Calculated properties

Formula	Symmetry	System	Functional	Result	observed
HfTi2NiSi4	Pm, monoclinic	at 10 gigapascals	DFT (PBEsol)	DOS at the Fermi level 0.506 states/eV per atom	-
TlSe-type In0.5Ga0.5Se	-	-1.5% equibiaxial strain in (110)	PET-OMat-S (machine-learned potential)	average volume per atom 26.3 A^3/atom	-
SiGe	P3m1	-	DFT (PBEsol)	a 3.911 Å; lattice parameter c 12.82 Å; volumetric mass density 3.939 g/cc; avg. NN distance r_NN 2.381 Å; shortest distance between silicon and a neighbouring atom 2.346 Å	-
rutile vanadium(IV) oxide	P42/mnm, tetragonal	NM calculation	PW91	average volume per atom 9.9 A^3/atom	VO2 (P42/mnm): volume 9.77 Å³/atom (diffraction)